Computed values

Crystal & Symmetry & System & Method & Result & experiment \\
\hline
FrK2H3 (11-20) & P-3m1 & 6.2 Å film & r2SCAN meta-GGA & calculated smallest direct gap 2.688 eV & - \\
ceria (CeO2) & Fm-3m & (110) surface, 9.5 Å film & HSE06 hybrid DFT & calculated smallest direct gap 3.279 eV & bulk CeO2 (cubic fluorite, Fm-3m): smallest direct gap = 3.27 eV (powder, UV-vis absorption) \\
K2Po & Fm-3m & (111) surface, 4.8 Å film & HSE12 & calculated smallest direct gap 2.607 eV & - \\
Zr3S2Se4 & C2/m & sheet, 2 layers & HSE06+D3(BJ) & calculated smallest direct gap 1.406 eV; hole mass (harmonic mean over directions) 0.210 m_e & - \\
ordered Cd0.2Zn0.8S & Imm2 & - & DFT-LDA & calculated smallest direct gap 1.512 eV & Cd0.2Zn0.8S (alloy, F-43m): band gap = 3.25 eV (film, 190 nm, optical absorption) \\
InAl2NP2 (1 0 0) & I-4m2 & 7.5 Å film & HISS & calculated smallest direct gap 1.729 eV & - \\
BeZn3Se4 & I-42m & - & TASK & calculated smallest direct gap 3.431 eV & - \\
In3Al2As4Sb (1 0 0) & Imm2 & 8.5 Å film & HISS & calculated smallest direct gap 1.933 eV & - \\
MgCdTe2 & Pmc21 & (110) surface, 4.0 Å film & HSE06 hybrid DFT & calculated smallest direct gap 3.082 eV & - \\
InAlBi2 & I-42d & (110) surface, 7.0 Å film & HSE06 hybrid DFT & calculated smallest direct gap 0.793 eV & - \\
CdGe2O5 & P-1 & - & HSE06 hybrid DFT & calculated smallest direct gap 3.751 eV & - \\
Cu2HfS2Se (1 0 0) & C2/m & 9.2 Å film & HSE06 hybrid DFT & calculated smallest direct gap 2.008 eV & - \\
Bi4Sb2Se4Te5 & Cm & ultrathin sheet, 1 layer & HSE06+D3 & calculated smallest direct gap 1.444 eV & - \\
RbKMgH4 (1 0 0) & I4mm & 8.1 Å film & HSE06 hybrid DFT & calculated smallest direct gap 3.317 eV & - \\
Ba2AuP & - & slab model of the (110) surface, about 8 Å thick (on the ordered crystal's own axes) & DFT-LDA & calculated smallest direct gap 0.207 eV & - \\
RbGeF2Cl & P21/m & (010) surface, 18.0 Å film & optB88-vdW & calculated smallest direct gap 3.663 eV & - \\